Computed values

cubic Ir6 Re1 Sc1 [Fm-3m, no. 225] was studied in r²SCAN, where its bulk modulus B_0 equals 333 GPa.
Within r²SCAN+rVV10, trigonal As3 Lu3 Mg1 Te1 [P-3m1, no. 164] is found to have a total magnetic moment per atom of 0.0 Bohr magnetons per atom.
Within HSE, trigonal Cl11 Li3 Ti4 [P3, no. 143] is found to have a calculated energy gap of 1.4 eV.
Within r²SCAN+rVV10, tetragonal Ag2 Li1 S4 Sb1 [I-4, no. 82] is found to have a shear modulus of 12 GPa and a Young's modulus of elasticity of 32 GPa.
Li3CuCl4 [Pmn21] was studied in HSE, where its calculated minimum direct energy gap equals 4.67 eV.
hexagonal ordered MoSe0.25S1.75 [P6_3mc, no. 186] was studied in r²SCAN, where its average volume per atom equals 19 Å³/atom.
HoBeSi [P63/mmc] was studied in r²SCAN (remark: 4f moments left out), where its total magnetic moment per atom equals 0.0 Bohr magnetons per atom.
Within r²SCAN+D4, a (100)-oriented surface of orthorhombic Ge1 H2 Si4 [Cmcm, no. 63] is found to have an ionisation energy of 4.6 eV.
cubic Cu2 Ti1 Zn1 [Fm-3m, no. 225] was studied in r²SCAN, where its shear modulus equals 60 GPa and its Young's modulus of elasticity equals 159 GPa.
trigonal Ni1 Sn4 [P3_121, no. 152] was studied in r²SCAN, where its density ρ equals 7.73 g/cc, its energy above the lowest-energy combination of other phases equals 120 meV per atom, its cohesive energy per atom equals 3.50 eV/atom and its DOS(E_F) equals 0.40 per eV per atom.
Ge39TcTe8Se32 [P1] was studied in r²SCAN, where its average volume per atom equals 25 Å³/atom.
A (110)-oriented surface of orthorhombic Ca1 Hf2 N4 Sc1 [Imma, no. 74] was studied in r²SCAN, where its surface energy per unit area equals 1.3 J/m^2.
Within r²SCAN+U, monoclinic O2 Ti1 [C2/m, no. 12] is found to have a shear modulus of 58 GPa and a Young's modulus of elasticity of 153 GPa. As measured, O2 Ti1 (P42/mnm) has a shear modulus of 111.6 GPa (Hill average of measured elastic constants). As measured, O2 Ti1 (tetragonal) has a Young's modulus of 280 GPa.
rhombohedral B2 W1 [R-3m, no. 166] was studied in r²SCAN, where its density ρ equals 12.47 g/cc, its cohesive energy per atom equals 7.11 eV/atom and its DOS(E_F) equals 0.308 per eV per atom. Experimentally, B2 W1 (phase not stated) has a density of 13 g/cm³.
monoclinic ordered AgAlTe0.5Se1.5 [C2, no. 5] was studied in r²SCAN+rVV10, where its heat of formation equals -0.6 eV/atom.
Cs2NaBiCl6 [Fm-3m] was studied in r²SCAN+rVV10, where its density ρ equals 3.78 g/cc, its energy above the lowest-energy combination of other phases equals -12 meV per atom and its cohesive energy per atom equals 3.25 eV/atom.
Within HSE06+D3, Cs2MgGeTe2Se2 [Cc] is found to have an average volume per atom of 35 Å³/atom.
Within r²SCAN+U, NiRe2O8 [P-3m1] (remark: the magnetic order is undecided) is found to have a total magnetic moment per atom of 0.2 Bohr magnetons per atom.
Within r²SCAN, a (01-15)-oriented surface of rhombohedral Cu1 Li1 Te2 Zn1 [R3m, no. 160] is found to have a surface energy per unit area of 0.2 J/m^2.
tetragonal Au1 Pd5 Sn2 [P4/mmm, no. 123] was studied in r²SCAN, where its average volume per atom equals 16 Å³/atom.
Within r²SCAN+rVV10, cubic Li1 Ni1 Sn1 [F-43m, no. 216] is found to have a total magnetic moment per atom of 0.0 Bohr magnetons per atom.
Al3VO6 [C2/m] was studied in r²SCAN+U, where its max. atomic moment equals 1.51 Bohr magnetons, its μ_0M_s equals 0.00 T and its ferromagnetic stabilization energy relative to the lowest competing magnetic order equals -39 meV per magnetic atom.
trigonal Cu2 Pd6 Ta1 [P-31m, no. 162] was studied in r²SCAN, where its average volume per atom equals 15 Å³/atom.
A (101)-oriented surface of orthorhombic Cs1 K1 Pd1 [Pnma, no. 62] was studied in r²SCAN, where its surface energy per unit area equals 0.2 J/m^2.